Compound & Space group & System & Theory & Remark & Result & experimental value \\
\hline
C5H10N2Se2 & C2/c & on the lattice of C5H10N2S2 & HSE06+D3 & - & calculated min. direct gap 3.762 eV & - \\
HfZr$_2$N & No. 36 & biaxial ε$_∥$ = -3%, (010) plane & PET-OMat-S (machine-learned potential) & - & cell volume per atom 17.3 Å³ per atom & - \\
Na$_3$CrBr$_6$ & No. 163 & - & DFT (LDA) & doubtful: it includes the strain energy of another functional's geometry & formation energy per atom -1.52 eV per atom & - \\
Rb$_2$NaP & No. 194 & - & vdW-DF3-opt2 & - & formation energy per atom -0.29 eV per atom & - \\
Y$_2$TaNbN$_4$O$_2$ & No. 6 & - & PBEsol+DMFT & - & largest lasting magnetic moment of any d shell in the paramagnetic regime 0.056 μ_B; largest instantaneous d-electron local moment 1.479 μ_B & - \\
BaAg2 & P6/mmm & - & DFT (PBEsol) & - & DOS near E$_F$ (about ±0.2 eV) 0.406 states/eV per atom; mean carrier speed at the Fermi energy 5.725 10⁵ m/s; G$_{VRH}$ 16.62 GPa; Young's modulus E in the Hill approximation 43.62 GPa; elastic stiffness constant C$_{11}$ 75.29 GPa; elastic stiffness constant C$_{12}$ 43.52 GPa & - \\
Ga$_7$As$_6$Sb & No. 160 & biaxial ε$_∥$ = +1%, (0001) plane & DFT (PBEsol) & - & cell volume per atom 23.9 Å³ per atom & - \\
Mg2AgAu3Hg10 & Cm & - & r2SCAN+SOC & - & DOS near E$_F$ (about ±0.4 eV) 0.310 states/eV per atom & - \\
V$_2$OH$_2$F$_2$ & No. 15 & - & DFT (PBEsol) & - & electron effective mass 2.08 m_0 & - \\
C34H26 & P-1 & at 1 GPa & rVV10 & - & cell volume per atom 8.8 Å³ per atom & C34H26 (P-1) at ambient pressure: volume 10.18 Å³/atom (293 K, diffraction) \\
C$_{18}$H$_{10}$O$_4$ & No. 2 & - & r2SCAN+D3(BJ) & - & cell parameter a 6.861 Å; b-axis lattice constant 7.007 Å; c-axis length 7.606 Å; density 1.544 g cm⁻³; average nearest-neighbor distance ⟨d$_{NN}$⟩ 1.172 Å & - \\
CoPtNi$_2$Si$_4$ & No. 107 & biaxial ε$_∥$ = +2.4%, (001) plane & HISS & - & DOS near E$_F$ (about ±0.2 eV) 0.180 states/eV per atom; strain energy 13.24 meV/atom; half-trace of the in-plane stress tensor (compression negative) 7.280 GPa & - \\
Pb$_3$SnS$_4$ & No. 15 & - & PET-MAD-S 1.6 (machine-learned potential) & - & cell volume per atom 26.5 Å³ per atom & - \\
Li2EuGeS4 & I-42m & +1.5% biaxial strain in the (100) plane & hybrid DFT (HSE06) & - & calculated energy gap 1.71 eV & unstrained Li2EuGeS4 (I-42m): band gap 2.54 eV \\
SrGeN$_2$O$_8$ & No. 12 & - & DFT (r2SCAN) & - & formation energy per atom -0.89 eV per atom & - \\
Al7InAs8 & P-3m1 & - & HSE03 & - & calculated energy gap 0.00 eV & - \\
C$_4$H$_{24}$Cl$_2$N$_8$NiO$_8$Se$_4$ & No. 2 & - & rVV10 & - & density 2.371 g cm⁻³; average nearest-neighbor distance ⟨d$_{NN}$⟩ 1.270 Å; cell parameter a 8.111 Å; b-axis lattice constant 8.820 Å; c-axis length 8.910 Å; avg. NN distance at the Se site (2 neighbors) 1.659 Å & - \\
Ru5CoNi2 & I4/mmm & - & DFT (PBEsol) & - & density 11.49 g cm⁻³; average nearest-neighbor distance ⟨d$_{NN}$⟩ 2.590 Å; cell parameter a 5.191 Å; c-axis length 7.308 Å; avg. NN distance at the Ru site (12 neighbors) 2.592 Å & - \\
Li2OsRuF12 & C2 & - & SevenNet-0 (machine-learned potential) & - & G$_{VRH}$ 9.91 GPa; Young's modulus E in the Hill approximation 26.17 GPa; Poisson's ratio (Voigt–Reuss–Hill average) 0.321; longitudinal sound speed in the polycrystalline material 2.968 km s⁻¹; transverse sound velocity v$_t$ of the polycrystalline aggregate 1.526 km s⁻¹; Θ$_D$ (elastic) 216.3 K & - \\
TiMo$_3$W$_2$PtCu & No. 6 & - & EAM (force field) & - & cell volume per atom 16.0 Å³ per atom & - \\
Ti$_6$Al$_2$C & No. 225 & - & SevenNet-0 (machine-learned potential) & - & min. optical phonon freq. at Γ (imag. as negative) 82.24 1/cm & - \\
ScGa$_2$YN$_4$ & No. 25 & - & PBE0 & - & calculated energy gap 3.18 eV & - \\
MoCu$_5$ & No. 65 & in the unit cell of MoIr$_5$ & DFT (PBEsol) & - & DOS near E$_F$ (about ±0.2 eV) 1.111 states/eV per atom & - \\
FePd$_6$Au & No. 123 & - & EAM (force field) & without LO-TO splitting & ω$_{max}$(Γ) 214 1/cm & - \\
C$_9$H$_6$FeO$_8$ & No. 2 & at a pressure of 0.5 GPa & r2SCAN0 & - & calculated energy gap 4.66 eV & - \\
MgSc$_2$Rh & No. 123 & in the unit cell of MgSc$_2$Co & DFT (r2SCAN) & - & DOS near E$_F$ (about ±0.2 eV) 0.686 states/eV per atom & - \\
WNi$_7$ & No. 187 & +3% axial strain in the [1$\bar{1}$00] direction & SCAN & - & DOS near E$_F$ (about ±0.2 eV) 0.964 states/eV per atom & - \\
CaLiSeF & No. 129 & in the unit cell of SrLiSeF & DFT (PBEsol) & - & average nearest-neighbor distance ⟨d$_{NN}$⟩ 2.501 Å; avg. NN distance at the Ca site (4 neighbors) 2.392 Å & - \\
Al$_4$IrLu$_2$Ni & #38 & +3% biaxial strain in the (010) plane & MS-PBEl & - & DOS near E$_F$ (about ±0.2 eV) 0.492 states/eV per atom & - \\
RuO4 & C2/c & +0.75% uniaxial strain along [100] & rev-vdW-DF2 & - & threshold energy for strong absorption (10 per micrometer) 2.553 eV; 589 nm reflectivity 26.01 %; RI at 589 nm 3.082; Im(ñ) at 589 nm 0.000; RI at 193 nm 1.770; Im(ñ) at 193 nm 0.783 & - \\
Sr3BiO6 & R-3 & +1% uniaxial strain along [0001] & DFT (r2SCAN) & - & strain energy 0.350 meV/atom; uniaxial tensile stress (negative in compression) 0.905 GPa & - \\
TiMo$_5$Ge$_2$ & No. 115 & at a pressure of 12 GPa & PBEsol+SOC & - & DOS near E$_F$ (about ±0.2 eV) 0.449 states/eV per atom & - \\